PBEsol+SOC run on CsKWBr6 in F-43m (remark: doubtful: a missing or small moment may come from starting with too little spin, or none) finished: density of states within about 0.2 eV of the Fermi level = 0.917 states/eV per atom
PBEsol run on Fe5GaIn2 in P4/mmm, P = 15 GPa finished: net magnetic moment = 1.1 μB/atom
SCAN+rVV10 run on NiAgF4 in Cmmm (remark: doubtful: the cells may be in different spin or electronic states, so their differences needn't come from the stated change) finished: density of states within about 0.2 eV of the Fermi level = 0.248 states/eV per atom
LAK run on ZrVW in Imma finished: density of states within about 0.2 eV of the Fermi level = 1.264 states/eV per atom
optB88-vdW run on Lu2TeS in R3m finished: formation energy = -1.7 eV/atom
WC run on V2Au3Zn in P4/mmm, in the V2Pt3Zn lattice finished: density of states within about 0.2 eV of the Fermi level = 0.918 states/eV per atom
PET-MAD-S 1.6+D3(BJ) (machine-learned potential) run on C30H12O4 in P-1, P = 6 GPa finished: volume = 8 Å³/atom; vs experiment: C30H12O4 (P-1) at ambient pressure: volume = 9.88 Å³/atom (298 K, diffraction)
MACE-MPA-0 (machine-learned potential) run on InBiSi2O7 in C2 (remark: without LO-TO splitting) finished: highest zone-center phonon frequency = 1013 cm-1
r2SCAN run on Sr2ZrNi3Sb4 in P-4m2 finished: volume = 23 Å³/atom
r2SCAN+rVV10 run on MoSn2S2Se4 in P3m1, P = 3 GPa finished: reflectance at 589 nm = 29.03 %, refractive index at 589 nm = 3.208, extinction coefficient at 589 nm = 0.611, refractive index at 193 nm = 2.187, extinction coefficient at 193 nm = 2.344
MACE-MPA-0 (machine-learned potential) run on Ti5Ru6Al in Immm finished: volume = 14 Å³/atom
LDA run on RbHg2ScTe4 in I222 finished: hole mass (harmonic mean over directions) = 1.034 m_e
r2SCAN run on Mg3SeTe2 in P-3m1 finished: bulk modulus = 54 GPa
MS0 run on Ag2HgSnS3Se in Pm finished: reflectance at 589 nm = 20.90 %, extinction coefficient at 589 nm = 0.608, refractive index at 193 nm = 1.987, extinction coefficient at 193 nm = 1.593
PBEsol run on V7Cu in Im-3m (remark: without LO-TO splitting) finished: highest zone-center phonon frequency = 309 cm-1
r2SCAN run on SrCd2Sb2 in P-3m1, in the SrCd2As2 lattice finished: shear modulus (Hill average) = 22.53 GPa, Young's modulus (Hill average) = 62.14 GPa, elastic constant C11 = 133.6 GPa, elastic constant C12 = 75.67 GPa, elastic constant C13 = 61.53 GPa